DFT results

## intermetallic AgZnIn2 in R-3m, +1.2% biaxial strain parallel to (0001)
PBEsol results
electronic DOS in a window of about ±0.2 eV centered on the Fermi energy: 0.325 states/eV per atom
energy relative to the unstrained structure: 1.615 meV/atom
mean in-plane stress (negative in compression): 0.908 GPa

## manganese oxide (Mn2O3) in R-3
LDA results
magnetization M: 1.60 μB per atom

## B4P3As in P3m1, +1.2% shear strain between [11-20] and [1-100]
PBEsol results
remark: without LO-TO splitting
ω_max(Γ): 786 cm-1

## intermetallic Y2Pt4PbGa in P-31m
PBEsol results
computed energy gap: 0.00 eV

## thallium ytterbium bromide (TlYbBr3) in Pm-3m
r²SCAN+SOC results
E_f: -1.89 eV per atom

## MgCd3Te4 in I-42m, +0.75% biaxial strain in the (110) plane
HSE06 results
cell volume per atom: 35.2 Å3/atom

## YInOS2 in P4/nmm
MACE-MPA-0 (machine-learned potential) results
cell volume per atom: 19.8 Å3/atom

## hafnium nickel silicide (Hf2Ni3Si4) in P-3m1
MACE-MPA-0 (machine-learned potential) results
remark: without LO-TO splitting
ω_max(Γ): 329 cm-1

## bromoform (CHBr3) in P63, P = 4 GPa
mBEEF results
remark: doubtful
directional harmonic mean hole mass ⟨1/mh*⟩⁻¹: 1.071 m0

## La2Cr2CSi2 in I4/mmm
PET-OMat-S (machine-learned potential) results
cell volume per atom: 19.1 Å3/atom

## BaLaNiBiO6 in Cm
M08-SO results
remark: doubtful
computed minimum direct band gap: 2.764 eV

## C4H8N3O4P in P1, P = 3 GPa
LMBJ results
remark: doubtful
directional harmonic mean hole mass ⟨1/mh*⟩⁻¹: 4.499 m0

## intermetallic Mn5In in Cmmm
MACE-MPA-0 (machine-learned potential) results
isotropic shear modulus μ (Hill approximation): 63.42 GPa
Hill-averaged Young's modulus: 163.0 GPa
polycrystalline Poisson's ratio ν (Hill average): 0.285
speed of sound (longitudinal, polycrystalline): 5.070 km/s
S-wave velocity of the polycrystalline material: 2.778 km/s
Debye temperature derived from elastic moduli: 391.0 K

## NiCu3Al in I4mm
r2SCAN results
computed energy gap: 0.00 eV

## B2Br3I3 in Pm, at 2 GPa
r²SCAN+D3(BJ) results
cell volume per atom: 29.9 Å3/atom

## ordered SbInSe1.5Te1.5 in R3m
r²SCAN+D3(BJ) results
computed minimum direct band gap: 0.497 eV

## ordered Mg0.8Cd0.2S0.6Se0.4 in R3m
HSE06 results
remark: doubtful: it includes the strain energy of another functional's geometry
E_f: -1.30 eV per atom

## intermetallic Li3PdGa3Sn2 in P-62m
mBEEF results
remark: doubtful
electronic DOS in a window of about ±0.2 eV centered on the Fermi energy: 0.323 states/eV per atom

## ordered Cs2PdTe1.5Se0.5 in Cmc21, ordered Cm structure with 50% unlike-atom pairs
PBEsol results
CBM effective mass: 0.63 m0

## lanthanum aluminum scandium oxide (LaAl4ScO9) in Cm
PBEsol results
E_f: -3.11 eV per atom

## BaSbTe2F in C2/m
r²SCAN-L results
remark: doubtful: it includes the strain energy of another functional's geometry
E_f: -1.67 eV per atom

## CoNi3Si2 in P-6m2
PET-OMat-S (machine-learned potential) results
E_f: -0.47 eV per atom

## C2H8MgN2O4S2 in P21/c, P = 4 GPa
HSEsol results
computed energy gap: 5.24 eV

## ilmenite-type ZnSnO3 in R-3, -0.5% uniaxial strain along [0001]
PBE0@PBE results
computed energy gap: 4.04 eV
expt.: unstrained ZnSnO3 (R-3): band gap = 3.7 eV (powder, optical absorption)

## La2PtAuGa4Al8 in I4/mmm
HSE06 results
bulk elastic modulus: 95 GPa

## tungsten germanide (WGe2) in P6222
PBEsol results
cell volume per atom: 15.0 Å3/atom

## intermetallic Rh2Ni3 in Immm, +0.75% biaxial strain parallel to (001)
PBEsol results
remark: doubtful
magnetization M: 0.08 μB per atom

## SnMo3S2Se4Te2 in P3m1
HSE06+D3(BJ) results
computed energy gap: 0.00 eV

## intermetallic Ti5MoCo4 in P4/mmm
EAM (force field) results
cell volume per atom: 14.7 Å3/atom

## C8H6N2O2Se4 in P-1, P = 1.5 GPa
r2SCAN results
directional harmonic mean hole mass ⟨1/mh*⟩⁻¹: 0.337 m0

## HNiSe2 in Pmn21
RPA@r²SCAN results
E_f: -0.17 eV per atom

## barium scandium tin oxide (BaSc2SnO6) in P4/mmm
MS-PBEl results
E_f: -2.27 eV per atom